Simulation summary

r2SCAN gives the B20 FeGe (2 0 1) surface a surface energy of 1.15 J/m2. G₀W₀@r2SCAN gives BaSrTi2O6 (P4/mmm) (start: r²SCAN) a least direct gap by G0W0 from r2SCAN of 3.72 eV and an excess of the least direct gap over the band gap by G0W0 from r2SCAN of 0.23 eV. When BaSrTi2O6 (alloy, Pm-3m) is measured, the smallest direct gap is 3.96 eV (film, optical transmittance). HSE06 predicts that Ca₂Te₃O₈ (C2/c, #15) has a theoretical least direct gap of 4.94 eV and a theoretical band gap with spin-orbit coupling of 4.92 eV. r2SCAN+rVV10 predicts that SrCd₃O₄ (Pm3̄m, #221) has a volume of 13.9 Å³/atom. r2SCAN predicts that the HgCd₇In₁₆Br₃₂ (2 2 1̄) surface (C2/m, #12) has a surface energy of 0.12 J/m2. r2SCANh predicts that BiTa₃O₉ (P2₁/m, #11) has a theoretical least direct gap of 4.16 eV, a theoretical band gap with spin-orbit coupling of 3.94 eV, a density of 8.93 g/cm³ and an energy above competing phases of 15 meV/atom. PBEsol predicts that Pb₇MnZr₈O₂₄ (Pm, #6) has a density of 7.85 g/cm³ and an energy above competing phases of 69 meV/atom. r2SCAN predicts that ZrTa2Al4 (I4/mmm) has a shear modulus of 100 GPa and a Young's modulus of 244 GPa.